1. HfY$_3$SrN$_5$ (P2/m, No. 10): DFT (r2SCAN) ΔE$_f$ -1.80 eV per atom
2. Zr$_2$SiN$_4$ (Pbam, No. 55): DFT (r2SCAN) ρ 5.99 g/cc, energy above the lowest-energy combination of other phases 222 meV atom⁻¹, cohesive energy 6.44 eV per atom, density of states at the Fermi level 0.01 per eV per atom
3. Ca3TiO5 (R-3m): DFT (r2SCAN) magnetic moment per atom 0.00 μB per atom
4. CsCl-type PbLi: DFT (r2SCAN) atomic volume 22.2 A^3/atom; vs measured: volume 21.84 Å³/atom (diffraction)
5. InNbF8 (Pbcn): r²SCAN+rVV10 magnetic moment per atom 0.00 μB per atom
6. Sn$_7$GaLi (P$\bar{4}$3m, No. 215): r²SCAN+rVV10 atomic volume 30.1 A^3/atom
7. LaBi (Fm-3m): DFT (r2SCAN) modulus of rigidity 30 GPa, elastic modulus (E) 75 GPa
8. VHf$_2$ (P$\bar{3}$m1, No. 164): r²SCAN+D4 ΔE$_f$ 0.10 eV per atom
9. ZnAuTi$_2$Sb$_3$ (P4$_2$/mmc, No. 131): r²SCAN+rVV10 ΔE$_f$ -0.24 eV per atom
10. Sn$_8$Ca (R$\bar{3}$m, No. 166): DFT (r2SCAN) magnetic moment per atom 0.00 μB per atom
11. lacunar spinel V$_4$GaS$_8$ (F$\bar{4}$3m, No. 216), double counting: fixed, bands: pbesol, kelvin: 600: PBEsol+DMFT at 600 K with a fixed double counting, paramagnetic energy gap from paramagnetic DMFT 0.0 eV, DMFT mass enhancement 1/Z 2.10, DMFT electronic specific heat coefficient per formula unit 48.5 mJ/(mol K²), maximum persistent local magnetic moment along one axis in the paramagnetic state (DMFT) 0.82 μ_B, maximum DMFT instantaneous local moment √⟨m_z²⟩ 1.97 μ_B; vs measured: V4GaS8 (cubic lacunar spinel, F-43m): band gap 0.26 eV (single crystal, 300 K, infrared reflectivity)
12. Cu2ZnMn(AsO4)2 (P1): r²SCAN+U computed bandgap 1.00 eV
13. Mg2HgZnTe4 (I-4): r²SCAN+rVV10 modulus of rigidity 15 GPa, elastic modulus (E) 41 GPa
14. Mo$_3$In$_2$N$_6$ (P6$_3$/mcm, No. 193): DFT (r2SCAN) magnetic moment per atom 0.00 μB per atom
15. (1 1 0)-oriented Al$_3$BiTe$_3$ surface (Cm, No. 8): r²SCAN+rVV10 E$_{surf}$ 0.47 J/m^2
16. MgSiO$_5$Te (P$\bar{1}$, No. 2): r²SCAN+rVV10 ΔE$_f$ -2.27 eV per atom